At the DFT (PBE) level, tetragonal ordered AlSb0.5As0.5 (space group #115) (remark: without LO-TO splitting) shows a highest phonon wavenumber at q = 0 (without LO–TO splitting) of 348 1/cm. At the DFT (PBEsol) level, t-zirconia (-1.2% biaxial strain parallel to (001)) (remark: without LO-TO splitting) shows a highest phonon wavenumber at q = 0 (without LO–TO splitting) of 663 1/cm. Measurements on unstrained ZrO2 (tetragonal, P42/nmc) find a highest zone-centre phonon of 648 cm⁻¹ (powder, Raman spectroscopy). At the DFT (PBEsol) level, hexagonal Mg2LaTe3F (space group #187) (+2.4% biaxial strain parallel to (0001)) (remark: without LO-TO splitting) shows a highest phonon wavenumber at q = 0 (without LO–TO splitting) of 273 1/cm. At the PET-MAD-S 1.6 (machine-learned potential) level, zinc-blende tantalum carbide (remark: without LO-TO splitting) shows a highest phonon wavenumber at q = 0 (without LO–TO splitting) of 639 1/cm. According to DFT (PBE), cubic iridium monosilicide (IrSi) (space group #198) (remark: without LO-TO splitting) has a highest phonon wavenumber at q = 0 (without LO–TO splitting) of 350 1/cm. At the PET-OMat-S (machine-learned potential) level, trigonal TiMoN2 (space group #156) (remark: without LO-TO splitting) shows a highest phonon wavenumber at q = 0 (without LO–TO splitting) of 606 1/cm. According to EAM (force field), CsCl-type cobalt aluminide (in the unit cell of CoFe) (remark: without LO-TO splitting) has a highest phonon wavenumber at q = 0 (without LO–TO splitting) of 363 1/cm. According to DFT (PBEsol), tetragonal ordered GaP0.5Sb0.5 (space group #115) (remark: without LO-TO splitting) has a highest phonon wavenumber at q = 0 (without LO–TO splitting) of 322 1/cm. At the PET-OMAD-S (machine-learned potential) level, tetragonal Cs2CuAlBr6 (space group #123) (remark: without LO-TO splitting) shows a highest phonon wavenumber at q = 0 (without LO–TO splitting) of 346 1/cm. According to DFT (PBE), cubic CdHF (space group #216) (remark: doubtful; without LO-TO splitting) has a highest phonon wavenumber at q = 0 (without LO–TO splitting) of 484 1/cm. According to DFT (PBEsol), trigonal BaAuInAs2 (space group #156) (-3% axial strain in the [0001] direction) (remark: without LO-TO splitting) has a highest phonon wavenumber at q = 0 (without LO–TO splitting) of 205 1/cm. According to DFT (PBEsol), a sheet of Bi2SeTe2 (remark: without LO-TO splitting) has a highest phonon wavenumber at q = 0 (without LO–TO splitting) of 160 1/cm.